Calculated properties

PET-MAD-S 1.6 (machine-learned potential) run on wurtzite GaAs (space group P63mc) finished: Hill-averaged shear modulus G_H = 40.28 GPa, Young's modulus (Voigt–Reuss–Hill average) = 99.76 GPa, energy difference ΔE with respect to the zincblende phase = 11.54 meV atom⁻¹, Poisson's ratio (Voigt–Reuss–Hill average) = 0.238, empirical Vickers hardness estimate = 6.082 GPa, longitudinal acoustic velocity (polycrystalline average) = 4.722 km/s [experiment: GaAs (F-43m): shear modulus = 46.6 GPa, Poisson's ratio = 0.24, longitudinal speed of sound = 5.2 km/s (293 K); GaAs (cubic, F-43m): Knoop hardness = 750 kgf/mm² (298 K); GaAs (zincblende, F-43m): Young's modulus = 120.4 GPa (isotropic polycrystal average)]
Stillinger-Weber (force field) run on Cd₇HgTe₈ (space group Cm) finished: Hill-averaged shear modulus G_H = 19.20 GPa, Young's modulus (Voigt–Reuss–Hill average) = 50.08 GPa
PET-OMat-S (machine-learned potential) run on Hf₃Ti₃Al₆C₁₀ (space group P3̄m1) finished: Hill-averaged shear modulus G_H = 144.9 GPa, Young's modulus (Voigt–Reuss–Hill average) = 348.8 GPa, C11 = 403.8 GPa, C12 = 125.5 GPa, C13 = 92.85 GPa, C33 = 344.9 GPa
SevenNet-l3i5 (machine-learned potential) run on AuNi₂Sn (space group Ama2) finished: Hill-averaged shear modulus G_H = 22.92 GPa, Young's modulus (Voigt–Reuss–Hill average) = 64.83 GPa, Poisson's ratio (Voigt–Reuss–Hill average) = 0.414, longitudinal acoustic velocity (polycrystalline average) = 3.646 km/s, transverse sound velocity v_t of the polycrystalline aggregate = 1.395 km/s, Debye temperature Θ_D from the average sound velocity = 189.9 K
PET-OMat-S (machine-learned potential) run on tantalum (Ta) (space group Im3̄m) finished: Hill-averaged shear modulus G_H = 34.41 GPa, Young's modulus (Voigt–Reuss–Hill average) = 97.27 GPa, C11 = 226.3 GPa, C12 = 167.9 GPa, C44 = 38.42 GPa [experiment: shear modulus = 69.2 GPa (bcc, polycrystal, 298 K), Young's modulus = 185 GPa (bcc), C11 = 267 GPa (single crystal, 300 K), C12 = 158 GPa (bcc, single crystal), C44 = 82.55 GPa (cubic, single crystal, 298 K)]
PET-MAD-S 1.6 (machine-learned potential) run on TiTaNbN₃ (space group Pmm2) finished: Hill-averaged shear modulus G_H = 226.5 GPa, Young's modulus (Voigt–Reuss–Hill average) = 531.7 GPa
MACE-MPA-0 (machine-learned potential) run on Mn₂Ni₄PbGa (space group R3̄m) finished: Hill-averaged shear modulus G_H = 35.79 GPa, Young's modulus (Voigt–Reuss–Hill average) = 98.18 GPa, C11 = 234.5 GPa, C12 = 97.47 GPa, C13 = 93.38 GPa, C33 = 145.0 GPa
PET-OMAD-S (machine-learned potential) run on Pb₃S₂Se (space group I4/mmm) finished: Hill-averaged shear modulus G_H = 23.88 GPa, Young's modulus (Voigt–Reuss–Hill average) = 62.01 GPa, C11 = 83.05 GPa, C12 = 59.77 GPa, C13 = 11.12 GPa, C33 = 131.3 GPa
MACE-MPA-0+D3(BJ) (machine-learned potential) run on HgZnTe2 (space group R3m) finished: Hill-averaged shear modulus G_H = 15.48 GPa, Young's modulus (Voigt–Reuss–Hill average) = 41.71 GPa, C11 = 70.23 GPa, C12 = 34.90 GPa, C13 = 29.32 GPa, C33 = 82.68 GPa
MACE-MPA-0 (machine-learned potential) run on Pt₂In₃Ga (space group P4̄m2) finished: Hill-averaged shear modulus G_H = 22.12 GPa, Young's modulus (Voigt–Reuss–Hill average) = 61.01 GPa, C11 = 118.3 GPa, C12 = 63.62 GPa, C13 = 71.02 GPa, C33 = 109.5 GPa
MACE-MPA-0 (machine-learned potential) run on TiNbN2 (space group P321) finished: Hill-averaged shear modulus G_H = 107.1 GPa, Young's modulus (Voigt–Reuss–Hill average) = 285.1 GPa, C11 = 427.9 GPa, C12 = 238.7 GPa, C13 = 168.3 GPa, C33 = 525.4 GPa
MACE-MPA-0 (machine-learned potential) run on PbB₂SnO₆ (space group R3̄) finished: Hill-averaged shear modulus G_H = 46.43 GPa, Young's modulus (Voigt–Reuss–Hill average) = 122.0 GPa, C11 = 222.0 GPa, C12 = 79.24 GPa, C13 = 79.77 GPa, C33 = 115.6 GPa
PET-OMat-S (machine-learned potential) run on CdS (space group F-43m), on the lattice of CdSe finished: Hill-averaged shear modulus G_H = 17.07 GPa, Young's modulus (Voigt–Reuss–Hill average) = 42.00 GPa, C11 = 41.17 GPa, C12 = 18.40 GPa, C44 = 22.39 GPa, Poisson's ratio (Voigt–Reuss–Hill average) = 0.231 [experiment: unstrained CdS (P63mc): Young's modulus = 41 GPa (polycrystal, 298 K); unstrained CdS (hexagonal, P63mc): shear modulus = 15 GPa (293 K, polycrystal average from single-crystal data), Poisson's ratio = 0.38 (polycrystal, 293 K)]
PET-MAD-S 1.6 (machine-learned potential) run on TiSn3S7Te (space group R3m) finished: Hill-averaged shear modulus G_H = 25.92 GPa, Young's modulus (Voigt–Reuss–Hill average) = 65.43 GPa, C11 = 75.57 GPa, C12 = 26.74 GPa, C13 = 28.37 GPa, C33 = 97.83 GPa
EAM (force field) run on PtAgCu3 (space group R3m) finished: Hill-averaged shear modulus G_H = 35.89 GPa, Young's modulus (Voigt–Reuss–Hill average) = 98.28 GPa, C11 = 196.7 GPa, C12 = 105.8 GPa, C13 = 80.03 GPa, C33 = 201.9 GPa
PET-OMat-S (machine-learned potential) run on Ni₂Co₃AgAl₆ (space group P3̄m1) finished: Hill-averaged shear modulus G_H = 55.74 GPa, Young's modulus (Voigt–Reuss–Hill average) = 148.3 GPa, C11 = 260.4 GPa, C12 = 102.9 GPa, C13 = 85.76 GPa, C33 = 245.9 GPa
PET-OMat-S (machine-learned potential) run on K₃Na₃Au₆As₄ (space group Cm) finished: Hill-averaged shear modulus G_H = 5.70 GPa, Young's modulus (Voigt–Reuss–Hill average) = 15.76 GPa, Poisson's ratio (Voigt–Reuss–Hill average) = 0.383, longitudinal acoustic velocity (polycrystalline average) = 2.150 km/s, transverse sound velocity v_t of the polycrystalline aggregate = 0.938 km/s, Debye temperature Θ_D from the average sound velocity = 105.5 K
DFT-PBEsol run on Ag₂ClBr (space group R3̄m) finished: Hill-averaged shear modulus G_H = 8.41 GPa, Young's modulus (Voigt–Reuss–Hill average) = 24.00 GPa, C11 = 65.82 GPa, C12 = 45.04 GPa, C13 = 52.22 GPa
PET-OMat-S (machine-learned potential) run on TiTa2Co9 (space group P4/mmm) finished: Hill-averaged shear modulus G_H = 110.6 GPa, Young's modulus (Voigt–Reuss–Hill average) = 283.6 GPa, C11 = 301.6 GPa, C12 = 175.8 GPa, C13 = 174.3 GPa, C33 = 300.2 GPa
PET-OMAD-S (machine-learned potential) run on VNbN₂ (space group Pmm2) finished: Hill-averaged shear modulus G_H = 208.4 GPa, Young's modulus (Voigt–Reuss–Hill average) = 509.3 GPa, Poisson's ratio (Voigt–Reuss–Hill average) = 0.222, longitudinal acoustic velocity (polycrystalline average) = 8.841 km/s, transverse sound velocity v_t of the polycrystalline aggregate = 5.287 km/s, Debye temperature Θ_D from the average sound velocity = 820.5 K
DFT-PBE run on SiGe (space group Imm2), on the lattice of SiSn finished: Hill-averaged shear modulus G_H = 30.48 GPa, Young's modulus (Voigt–Reuss–Hill average) = 55.88 GPa, longitudinal acoustic velocity (polycrystalline average) = 4.459 km/s, transverse sound velocity v_t of the polycrystalline aggregate = 3.272 km/s, Debye temperature Θ_D from the average sound velocity = 340.3 K
MACE-MPA-0 (machine-learned potential) run on MgLu4Pd2Zn (space group R-3m) finished: Hill-averaged shear modulus G_H = 26.48 GPa, Young's modulus (Voigt–Reuss–Hill average) = 71.28 GPa, C11 = 117.2 GPa, C12 = 61.83 GPa, C13 = 55.95 GPa, C33 = 112.9 GPa
PET-OMat-S (machine-learned potential) run on Cd₃Sb₂ (space group Pn3̄m) finished: Hill-averaged shear modulus G_H = 2.45 GPa, Young's modulus (Voigt–Reuss–Hill average) = 7.21 GPa, C11 = 41.96 GPa, C12 = 38.67 GPa, C44 = 3.20 GPa
PET-OMAD-S (machine-learned potential) run on CsRbClI (space group R3m) finished: Hill-averaged shear modulus G_H = 5.54 GPa, Young's modulus (Voigt–Reuss–Hill average) = 14.40 GPa, C11 = 18.79 GPa, C12 = 7.04 GPa, C13 = 10.07 GPa, C33 = 16.38 GPa
SevenNet-0 (machine-learned potential) run on Zr2CN (space group P4/mmm) finished: Hill-averaged shear modulus G_H = 124.8 GPa, Young's modulus (Voigt–Reuss–Hill average) = 319.1 GPa, C11 = 393.2 GPa, C12 = 191.3 GPa, C13 = 126.0 GPa, C33 = 485.8 GPa
SevenNet-l3i5 (machine-learned potential) run on ZnMnAs (space group P4/nmm) finished: Hill-averaged shear modulus G_H = 17.04 GPa, Young's modulus (Voigt–Reuss–Hill average) = 48.09 GPa, max. Γ phonon freq. (computed cell) = 283.3 cm^-1, Poisson's ratio (Voigt–Reuss–Hill average) = 0.411
rigid-ion Morse (force field) run on zinc metastannate (ZnSnO₃) (space group R32) finished: Hill-averaged shear modulus G_H = 75.71 GPa, Young's modulus (Voigt–Reuss–Hill average) = 196.2 GPa, C11 = 269.0 GPa, C12 = 113.0 GPa, C13 = 97.92 GPa, C33 = 286.0 GPa
DFT-r2SCAN run on KLaSn₂O₆ (space group P4/mmm) finished: Hill-averaged shear modulus G_H = 95.43 GPa, Young's modulus (Voigt–Reuss–Hill average) = 240.7 GPa, C11 = 309.0 GPa, C12 = 84.64 GPa, C13 = 101.1 GPa
PET-OMat-S (machine-learned potential) run on HTiS2 (space group Cmcm) finished: Hill-averaged shear modulus G_H = 31.76 GPa, Young's modulus (Voigt–Reuss–Hill average) = 82.99 GPa, Poisson's ratio (Voigt–Reuss–Hill average) = 0.307, longitudinal acoustic velocity (polycrystalline average) = 6.104 km/s, transverse sound velocity v_t of the polycrystalline aggregate = 3.223 km/s, Debye temperature Θ_D from the average sound velocity = 431.7 K
SevenNet-0 (machine-learned potential) run on Al₂PAs (space group R3m) finished: Hill-averaged shear modulus G_H = 35.40 GPa, Young's modulus (Voigt–Reuss–Hill average) = 92.35 GPa, C11 = 131.9 GPa, C12 = 55.96 GPa, C13 = 49.12 GPa, C33 = 136.2 GPa
SevenNet-l3i5 (machine-learned potential) run on Hf₃Co₃Ge₂Si (space group P6̄) finished: Hill-averaged shear modulus G_H = 57.41 GPa, Young's modulus (Voigt–Reuss–Hill average) = 154.4 GPa, C11 = 225.1 GPa, C12 = 119.0 GPa, C13 = 143.1 GPa, C33 = 232.6 GPa
PET-OMAD-S (machine-learned potential) run on Ga₆Sb₅Bi (space group P4̄m2) finished: Hill-averaged shear modulus G_H = 24.23 GPa, Young's modulus (Voigt–Reuss–Hill average) = 61.98 GPa, C11 = 83.62 GPa, C12 = 20.26 GPa, C13 = 36.17 GPa, C33 = 68.15 GPa